Computed values

tetragonal Au4 Ca1 In1 Zn1 (space group I-4m2) was studied in LDA, where its formation enthalpy equals -0.47 eV/atom. Within HSE06, tetragonal niobium mononitride (space group I41md) ((001) biaxial strain, ε = -1.2%) is found to have a calculated smallest direct gap of 1.323 eV. Within r2SCAN+D3(BJ), Mg2SnS3O (space group Cm) (+1.8% shear strain between [001] and [010]) is found to have a calculated smallest direct gap of 0.751 eV. Y3Si2 (space group P4/mbm) (on the lattice of Sc3Si2) was studied in PBEsol, where its DOS near E_F (about ±0.2 eV) equals 0.829 states/eV per atom. Within PBEsol, face-centered cubic iridium ((111) biaxial strain, ε = -0.8%) is found to have an intrinsic resistivity at 300 K of 4.1 micro-ohm cm. Experimentally, unstrained Ir (fcc, Fm-3m) has a resistivity of 4.7 μΩ cm (298 K). Within r²SCAN, Cd2GeSiSb4 (space group I-4) (at 3 GPa) is found to have a cell volume per atom of 29.3 A^3/atom. Within r²SCAN, tetragonal Cu3 Fe2 (space group I4/mmm) (remark: without LO-TO splitting) is found to have a highest Γ-point phonon frequency of 260 1/cm. MnP-type vanadium(II) sulfide ((001) biaxial strain, ε = -1%) was studied in PBEsol, where its distance from sulfur to the furthest atom in its first coordination sphere equals 2.472 Å and its perpendicular strain ε_⊥ along the (001) normal equals 0.886 %. alpha-caesium antimony chloride (space group P-3m1) was studied in DD-r2SCANH, where its calculated E_g equals 4.06 eV. Experimentally, it has an optical gap of 2.86 eV (295 K, UV-vis absorption). Within optB86b-vdW, tetragonal ordered In0.25Ga0.5Al0.25P (space group P-4m2) ((001) biaxial strain, ε = +0.5%) is found to have a cell volume per atom of 21.9 A^3/atom. rhombohedral Cd1 F6 Rh1 (space group R-3) was studied in r²SCAN, where its total magnetic moment per atom equals 0.12 μ_B/atom. tetragonal Bi2 Sc1 Ti2 Zr1 (space group I4mm) was studied in LDA (VWN), where its calculated E_g equals 0.00 eV.